Computed values

formula, symmetry, method, result, experiment
YAu6Ga, C2/m, r²SCAN, Y-site V_zz 2.57 ×10²¹ V/m²; Y-site field-gradient asymmetry parameter 0.18; Ga-site V_zz -7.79 ×10²¹ V/m²; Ga-site field-gradient asymmetry parameter 0.59; Ga quadrupolar coupling constant C_Q (absolute value) 32.2 MHz; highest NQR transition frequency for Ga 17.0 MHz, -
Mg3Pd2Al9, Immm, r²SCAN, R at λ = 450 nm 74 %; R at λ = 550 nm 69 %; R at λ = 633 nm 69 %; R at λ = 650 nm 69 %, -
RhPtZnIn, F-43m, r²SCAN, unscreened Drude plasma energy 5.77 eV; lowest plasmon excitation energy 13.64 eV; negative of the ratio of the real to the imaginary part of the permittivity at 633 nm 0.16; solar absorptance α_s (opaque) 42 %; fraction of daylight transmitted by a 10-nm-thick film 36 %; avg. Im ε_inter for λ from 800 to 2500 nm 20, -
orthorhombic lutetium chromite, -, r2SCAN+U, Lu-site V_zz -19.0 ×10²¹ V/m²; Lu-site field-gradient asymmetry parameter 0.54; Lu quadrupolar coupling constant C_Q (absolute value) 1599 MHz; highest NQR transition frequency for Lu 332 MHz; Cr-site V_zz 0.77 ×10²¹ V/m²; Cr-site field-gradient asymmetry parameter 0.38, -
Li2Y2Ge3, Cmcm, r²SCAN, shortest Ge–Ge distance 2.46 Å; Li–Ge nearest-neighbor distance 2.52 Å; Y–Ge nearest-neighbor distance 3.02 Å, -
zinc iodate, P21, HSE06, calculated band gap 4.75 eV, "band gap = 3.9 eV (powder, optical absorption edge)"
Na2Lu2B2TeO10, P21/c, r²SCAN, B/G 2.20; P-wave velocity V_P 5.58 km/s; S-wave velocity V_S 2.97 km/s; average elastic wave velocity v_m 3.32 km/s; Debye characteristic temperature 436 K; lower limit of lattice thermal conductivity 1.2 W m-1 K-1, -
TiPt9Al2, P4/mmm, r²SCAN, (ρλ)_max (worst transport axis) 15.1 ×10⁻¹⁶ Ω m², -
Ca3Zn, Pnma, r²SCAN, Ca–Zn nearest-neighbor distance 3.05 Å, -
TiTa2Be9, R-3m, r²SCAN, Ta quadrupolar coupling constant C_Q (absolute value) 1195 MHz; highest NQR transition frequency for Ta 256 MHz, -
WOs3, P63/mmc, r²SCAN, unscreened Drude plasma energy 6.22 eV; lowest principal unscreened plasma frequency 4.81 eV; solar absorptance α_s (opaque) 38 %; fraction of daylight transmitted by a 10-nm-thick film 20 %; width of the hyperbolic region 0.00 eV; avg. Im ε_inter for λ from 800 to 2500 nm 39, -
TaV2Ir, P42/mmc, r²SCAN, interband contribution to ε_2 at 3 eV 17; interband contribution to ε_2 at 5 eV 11, -
AlTi4S8, F-43m, r²SCAN, average QTAIM charge of Al 2.34 e; average QTAIM charge of Ti 1.76 e; average QTAIM charge of S -1.17 e, -
Cs2Ti6O13, C2/m, r²SCAN, energy separation between the two highest valence bands 0.01 eV, -
C24H20Cl2CuN4O4, P-1, r2SCAN+rVV10, saturation magnetic polarisation J_s 0.022 T, -
TlCu3S3, Pm-3n, r²SCAN, interband contribution to ε_2 at 3 eV 3.4; interband contribution to ε_2 at 5 eV 6.4, -